DFT results

MACE-MPA-0+D3(BJ) (machine-learned potential) run on In2TeSe (space group R3m) finished: elastic stiffness constant C44 = 9.84 GPa
PBEsol+D3(BJ) run on LiBiCl4 (space group C2/m), sheet, 2 layers finished: valence band maximum below the vacuum level = 7.43 eV
PBE run on HfSn2GeO8 (space group Pm), neutral vacant tin site (site 1 of 2), 24-atom supercell, referenced to the pure elements (remark: doubtful) finished: E_f = 11.18 eV
optB86b-vdW run on WPb2(0001) surface (space group P6_222), 7.6 Å slab finished: near-Fermi-level density of states (DOS, window half-width ≈ 0.2 eV) = 1.353 states/eV per atom
r2SCAN run on wilkmanite (trinickel tetraselenide) (space group C2/m), (001) slab, 15.8 Å slab finished: mean NN distance = 2.347 angstrom, extent of the slab's atomic coordinates along the surface normal = 15.24 angstrom, minimum nearest-neighbour distance = 2.248 angstrom
HSE06@PBE run on rutile magnesium difluoride(101) surface, 10.3 Å slab finished: theoretical VBM–CBM gap = 8.37 eV [measured: bulk MgF2 (P42/mnm): band gap = 12.4 eV (reflectance)]
r2SCAN run on Fe2As (diiron arsenide) (space group P4/nmm) finished: near-Fermi-level density of states (DOS, window half-width ≈ 0.2 eV) = 0.745 states/eV per atom, spin polarisation in the vicinity of the Fermi level = -30.42 %, largest local spin magnetic moment μ_spin = 2.747 μB [measured: ordered moment = 2.05 μB (Cu2Sb type, for Fe, M(II) site)]
PET-OMat-S (machine-learned potential) run on PbSi2CGe2 (space group Cm) finished: V/N = 20.6 Å^3/atom
PBEsol run on Ti3MoN2(010) surface (space group Imm2), 6.2 Å slab finished: E_vac − E_F = 3.60 eV
MACE-MPA-0 (machine-learned potential) run on layered lithium cobalt dioxide(11-20) surface (space group R-3m), 5.6 Å slab finished: specific surface energy = 1.42 J/m^2
PBEsol run on zinc-blende ZnS (space group F-43m), N substituting for S, 1 in 16 (remark: doubtful) finished: substitutional energy = 2.96 eV
PBEsol run on YAlO3 (space group Imma), Zr substituting for Y, 1 in 8 finished: total magnetic moment per cell = 1 μB
rev-vdW-DF2 run on MoVSeTe3 (space group P3m1), neutral molybdenum-on-tellurium antisite defect (site 3 of 3), 24-atom supercell, referenced to the pure elements finished: E_f = 4.16 eV
r²SCAN+SOC run on AgCuNiSn, film, in (110) orientation,, thickness ≈ 9 Å, In substituted for the outermost Sn (remark: doubtful) finished: near-Fermi-level density of states (DOS, window half-width ≈ 0.2 eV) = 0.493 states/eV per atom
PBE+D3(BJ) run on Zr2S2SeTe (space group Pm), sheet, 2 layers finished: mean NN distance = 2.629 angstrom, thickness between the outermost atoms = 9.471 angstrom, average interlayer spacing = 6.139 angstrom
r2SCAN run on CoNiSi2(010) surface (space group Pmn2_1), 15.4 Å slab finished: near-Fermi-level density of states (DOS, window half-width ≈ 0.2 eV) = 0.509 states/eV per atom
PBE run on NiAs-type lanthanum monoiodide finished: ΔH_f = -1.18 eV/atom
PBEsol run on Al4As3P (space group P-43m) finished: incompressibility = 76 GPa
PBEsol run on brookite (titanium(IV) oxide) finished: V/N = 10.7 Å^3/atom [measured: volume = 10.72 Å³/atom (diffraction)]
LDA run on Cs2Pb2Cl3Br3 (space group Pmmm) finished: theoretical VBM–CBM gap = 1.22 eV [measured: CsPbBr1.5Cl1.5 (alloy, Pnma): band gap = 2.6 eV (diffuse reflectance)]
PBEsol run on tetragonal hafnium(IV) oxide(100) surface, 8.9 Å slab finished: electron affinity = 1.86 eV [measured: HfO2 (phase not stated): electron affinity = 2.5 eV]
MACE-MPA-0 (machine-learned potential) run on Hf3ZrO8 (space group P1) finished: incompressibility = 203 GPa
TPSS run on MgZn3S3Se(010) surface (space group Cm), 9.7 Å slab (remark: doubtful: it includes the strain energy of another functional's geometry) finished: specific surface energy = 0.35 J/m^2
PBEsol run on cubic titanium(IV) carbide(001) surface, 8.6 Å slab finished: E_vac − E_F = 4.52 eV [measured: work function = 3.8 eV ((001) face, experiment quoted from Oshima et al.)]
HSE06@PBE run on MgHg2Te3(100) surface (space group I-4m2), 6.9 Å slab finished: electron affinity = 3.79 eV
PBEsol run on zinc-blende SiGe(110) surface, slab thickness 5.9 Å, H-passivated finished: valence band maximum below the vacuum level = 4.67 eV
PBE run on PbVSe3 (space group P6_3/mmc) finished: V/N = 23.4 Å^3/atom
PET-MAD-S 1.6 (machine-learned potential) run on TiW (space group Cmmm), neutral vacant titanium site, W-rich case, periodic cell with 32 atoms finished: E_f = 2.93 eV
SCAN run on MgCd2ZnTe4 (space group I-4) finished: ΔH_f = -0.61 eV/atom
HSEsol run on BiSb3Te4Se2, neutral vacant antimony site (next to 3 Se and 3 Te) in a sheet, 20-atom simulation cell (remark: doubtful) finished: total magnetic moment per cell = 0.498 μB, largest local spin magnetic moment μ_spin = 0.049 μB
LDA run on stannite CuZn2GaS4, neutral gallium-on-copper antisite defect, 32-atom supercell, referenced to the pure elements (remark: doubtful: it includes the strain energy of another functional's geometry) finished: E_f = 1.64 eV
r2SCAN run on W4GeSi7 (space group Amm2), neutral W vacancy (next to 3 Ge and 7 Si), 36-atom cell finished: near-Fermi-level density of states (DOS, window half-width ≈ 0.4 eV) = 0.126 states/eV per atom